First-principles data

Crystal; Symmetry; System; observed; Method; Result
Al₂Cs₂P₂S; C2/m; -2% biaxial strain parallel to (001); -; r2SCAN meta-GGA; calculated direct gap E_g,dir 2.367 eV
huanzalaite (magnesium wolframate); -; -0.8% biaxial strain parallel to (001); MgWO4 (P2/c): optical gap 4.17 eV (at an unstated temperature, by ultraviolet–visible spectroscopy, on a sample made by solid-state reaction); DD-r2SCANH; calculated direct gap E_g,dir 5.927 eV
orthorhombic lanthanum scandium oxide; -; -; band gap 6.0 eV (onset of optical conductivity); GW (G0W0 from HSE06); calculated direct gap E_g,dir 6.866 eV
BaAs; P-6m2; -; -; r2SCAN meta-GGA; calculated direct gap E_g,dir 1.086 eV
In₂PAs; P3m1; +1.2% biaxial strain parallel to (0001); -; HSEsol; calculated direct gap E_g,dir 0.665 eV
MgRb₄P₂; R3̄m; -; -; HSE06 hybrid DFT; "calculated direct gap E_g,dir 1.195 eV; harmonic average of the effective mass of holes over crystal directions 2.228 m_0; Hill shear modulus 6.67 GPa; Hill Young's modulus E_H 17.36 GPa; elastic modulus C11 25.42 GPa; elastic modulus C12 9.56 GPa"
SnIn₂ZnO₆; R3; +2.4% axial strain along [0001] at fixed cross-section; -; r2SCAN0; calculated direct gap E_g,dir 3.986 eV
ScGeIO₆; P312; fixed ScPbIO₆ cell; -; MS1; calculated direct gap E_g,dir 2.084 eV
InAg₂BS₄; I4̄; -; -; HSE06 hybrid DFT; calculated direct gap E_g,dir 2.387 eV
Sn₂ZrS₂Se₄; P3m1; -; -; r2SCAN meta-GGA; calculated direct gap E_g,dir 1.224 eV
Cd₄Zn₂SeTe₅; P3m1; -3% biaxial strain parallel to (0001); -; HSE06 hybrid DFT; "calculated direct gap E_g,dir 1.311 eV; strain energy E_s 15.15 meV atom⁻¹; mean in-plane stress σ_∥ (positive = tensile) -2.596 GPa"
NaMgP; F-43m; on the lattice of NaMgAs; -; r2SCAN0; calculated direct gap E_g,dir 2.915 eV
silver sesquioxide (Ag₂O₃); Fdd2; uniaxial strain ∥ [001]: -1.5%; -; r2SCAN+D4+SOC; calculated direct gap E_g,dir 0.853 eV
ZrSnCl₆; R3̄; fixed SnZrBr₆ cell; -; DFT (PBEsol); calculated direct gap E_g,dir 2.379 eV
Te2P2S; R-3m; -; -; r2SCAN+D4; calculated direct gap E_g,dir 0.837 eV
Ba₂HFI₂; P4̄m2; uniaxial strain ∥ [110]: -0.8%; -; optPBE-vdW; calculated direct gap E_g,dir 3.698 eV